Volume: theory against experiment

TlBa2CuO5 (P4/mmm)
- calculated, GGA-PBE: 15.98 Å³/atom
- calculated, MACE-MPA-0 (machine-learned potential): 16.11 Å³/atom
- calculated, r²SCAN: 15.34 Å³/atom
- lab: 15.71 Å³/atom (diffraction)

C5H4Cl2Cu3N3 (P21/m)
- calculated, r2SCAN+rVV10: 12.11 Å³/atom
- lab: 12.80 Å³/atom (293 K, diffraction)

C6H2O2N2Cl2 (P-1)
- calculated, r2SCAN+rVV10: 12.89 Å³/atom
- lab: 13.42 Å³/atom (173 K, diffraction)

C34H54S2 (P-1)
- calculated, HSE06+D3: 8.189 Å³/atom
- calculated, rVV10: 8.011 Å³/atom
- lab: 8.61 Å³/atom (200 K, diffraction)

C20H20Cl2N2O4 (P-1)
- calculated, r2SCAN+rVV10: 9.58 Å³/atom
- lab: 10.02 Å³/atom (100 K, diffraction)

C12H4Br4O2 (P21/c)
- calculated, r2SCAN+rVV10: 14.23 Å³/atom
- calculated, rVV10: 14.28 Å³/atom
- calculated, r2SCAN+D3(BJ): 14.41 Å³/atom
- calculated, HSE06+D3(BJ): 14.45 Å³/atom
- calculated, PET-OMAD-S+D3(BJ) (machine-learned potential): 13.63 Å³/atom
- lab: 14.55 Å³/atom (100 K, diffraction)

C18H18Br2N2O2 (P-1)
- calculated, r2SCAN+D3(BJ)-ATM: 10.13 Å³/atom
- calculated, PET-MAD-S 1.6+D3(BJ) (machine-learned potential): 10.14 Å³/atom
- calculated, rVV10: 10.01 Å³/atom
- calculated, r2SCAN+D3(BJ): 10.02 Å³/atom
- calculated, r2SCAN+rVV10: 9.92 Å³/atom
- calculated, HSE06+D3(BJ): 10.14 Å³/atom
- calculated, LDA: 9.225 Å³/atom
- lab: 10.70 Å³/atom (296 K, diffraction)

C16H12O2S9 (P-1)
- calculated, r2SCAN+rVV10: 12.42 Å³/atom
- calculated, rVV10: 12.55 Å³/atom
- calculated, MACE-MPA-0+D3(BJ) (machine-learned potential): 13.22 Å³/atom
- lab: 12.78 Å³/atom (150 K, diffraction)

C8H18F6O6P2S2 (R-3m)
- calculated, r2SCAN+rVV10: 9.86 Å³/atom
- lab: 10.43 Å³/atom (213 K, diffraction)

Rb2S5 (P212121)
- calculated, r2SCAN+rVV10: 27.77 Å³/atom
- calculated, r²SCAN: 29.31 Å³/atom
- lab: 28.90 Å³/atom (diffraction)

Ba2TiSi2O8 (P4bm)
- calculated, LDA: 14.08 Å³/atom
- calculated, r2SCAN+U: 14.68 Å³/atom
- calculated, rigid-ion Morse (force field): 14.67 Å³/atom
- calculated, HSE06: 14.73 Å³/atom
- calculated, r²SCAN: 14.67 Å³/atom
- calculated, PET-MAD-S 1.6 (machine-learned potential): 14.7 Å³/atom
- calculated, GGA-PBE: 15.12 Å³/atom
- calculated, GGA-PBEsol: 14.49 Å³/atom
- lab: 16.17 Å³/atom (diffraction)
- lab: 14.57 Å³/atom (diffraction)
- lab: 14.54 Å³/atom (diffraction)

MnTe2 (Pa-3)
- calculated, MACE-MPA-0 (machine-learned potential): 25.01 Å³/atom
- calculated, PET-OMat-S (machine-learned potential): 21.45 Å³/atom
- calculated, GGA-PBE: 24.85 Å³/atom
- calculated, rev-vdW-DF2: 23.95 Å³/atom
- lab: 27.89 Å³/atom (diffraction)

C7H3OClF2 (P-1)
- calculated, r2SCAN+rVV10: 11.44 Å³/atom
- lab: 12.07 Å³/atom (90 K, diffraction)

monoclinic NbTe2
- calculated, rev-vdW-DF2: 26.22 Å³/atom
- calculated, r²SCAN: 27.64 Å³/atom
- calculated, r2SCAN+D4: 26.93 Å³/atom
- calculated, optB88-vdW: 28.11 Å³/atom
- calculated, GGA-PBEsol: 25.07 Å³/atom
- calculated, rVV10: 27.61 Å³/atom
- calculated, GGA-PBE: 27.15 Å³/atom
- calculated, LDA: 25.25 Å³/atom
- lab: 26.20 Å³/atom (diffraction)

Lu(CH3ON)2(HCO2)3 (C2)
- calculated, r²SCAN: 9.58 Å³/atom
- lab: 9.54 Å³/atom (293 K, diffraction)

CaFe(NO)(CN)5·4H2O (P-1)
- calculated, r2SCAN+rVV10: 11.52 Å³/atom
- lab: 12.40 Å³/atom (diffraction)